CaCu4Cd (space group F-43m); MACE-MPA-0 (machine-learned potential); lowest zone-centre optic mode frequency (negative when imaginary): 83.67 cm^-1
AlAs (space group P4_2/mnm, no. 136); r2SCAN; average volume per atom: 24.0 Å3/atom [experiment: AlAs (F-43m): volume = 22.67 Å³/atom (diffraction)]
Al3GaN3As (space group Cm, no. 8), P = 6 GPa; r2SCAN; theoretical energy gap: 0.00 eV
VGaO4 (space group I-4, no. 82); PBEsol (remark: without LO-TO splitting); highest optical phonon frequency at Γ: 984 cm^-1
Pb6S3SeTe2 (space group C2/m, no. 12), [010], [100] shear strain component = +5.4%; r2SCAN; theoretical lowest direct bandgap: 0.703 eV
Sn2SiC3 (space group Imm2, no. 44); PBE0-1/3 (remark: doubtful: it includes the strain energy of another functional's geometry); excess enthalpy over a mechanical mixture of F-43m SiC and F-43m SnC: 64.30 meV/atom
PdMoZr2 (space group P4/mmm, no. 123); rev-vdW-DF2; average volume per atom: 18.3 Å3/atom
BiRu2Mn (space group Fm-3m, no. 225); r2SCAN; ΔE_f: 0.13 eV per atom
WTa3 (space group Cmcm, no. 63); PBEsol; average volume per atom: 17.1 Å3/atom
AgCuSr2F8 (space group Fmmm, no. 69); PBEsol; Voigt–Reuss–Hill shear modulus: 25.25 GPa; Young's modulus (Voigt–Reuss–Hill average): 67.15 GPa; maximum zone-centre vibrational frequency of the computational cell: 464.2 cm^-1; Poisson's ratio from the Hill-averaged bulk and shear moduli: 0.330; polycrystalline longitudinal elastic wave velocity v_l: 4.600 km/s; polycrystalline transverse sound velocity: 2.320 km/s
ZnCsI3 (space group Cmc2_1, no. 36); HSE06; theoretical energy gap: 4.19 eV
La4Se3SCl4 (space group Pm), +2.4% biaxial strain in the (001) plane, other dimensions held; r2SCAN; static ε_r: 24.1